Simulation summary

Mn2Co4GaGe in R-3m by DFT-r2SCAN => net magnetic moment μ 1.16 Bohr magnetons per atom
orthorhombic NaP₅ in Pnma by DFT-r2SCAN => net magnetic moment μ 0.00 Bohr magnetons per atom
hexagonal Mg2Ni in P6222 by DFT-r2SCAN => net magnetic moment μ 0.00 Bohr magnetons per atom
cubic Sc₂OsAu in Fm-3m by DFT-r2SCAN => net magnetic moment μ 0.00 Bohr magnetons per atom
HfNbInC in P-3m1 by DFT-r2SCAN => net magnetic moment μ 0.00 Bohr magnetons per atom
orthorhombic sodium ferrite in Pna2₁ by DFT-HSE06 => net magnetic moment μ 0.00 Bohr magnetons per atom [experiment: NaFeO2 (R-3m): saturation moment per atom = 1.25 μB (in a saturating field, pulsed-field magnetization to 25 T)]
tetragonal La₂Ni₄GeP₃ in P4mm by DFT-r2SCAN => net magnetic moment μ 0.00 Bohr magnetons per atom
LiPbCl3 in Cmcm by DFT-r2SCAN => net magnetic moment μ 0.00 Bohr magnetons per atom
cubic Zr₂TcIr in Fm-3m by DFT-r2SCAN => net magnetic moment μ 0.00 Bohr magnetons per atom
rhombohedral ThB₂C in R-3m by DFT-r2SCAN => net magnetic moment μ 0.00 Bohr magnetons per atom
tetragonal La₄Si₂O₇Se₃ in I4₁/amd by DFT-HSE06 => net magnetic moment μ 0.00 Bohr magnetons per atom
orthorhombic CaV₂O₅ in Pmmn by r²SCAN+U+rVV10 => net magnetic moment μ 0.00 Bohr magnetons per atom
Na4LiH5 in Immm by DFT-r2SCAN => net magnetic moment μ 0.00 Bohr magnetons per atom
monoclinic K₂Ag₂SnSe₄ in P2/c by r²SCAN+rVV10 => net magnetic moment μ 0.00 Bohr magnetons per atom
tetragonal Gd₃Ag₄Cd₂ in I4/mmm by DFT-r2SCAN (remark: the magnetic order is undecided) => net magnetic moment μ 0.00 Bohr magnetons per atom
Cu2WO5 in C2/m by DFT-HSE06 => net magnetic moment μ 0.00 Bohr magnetons per atom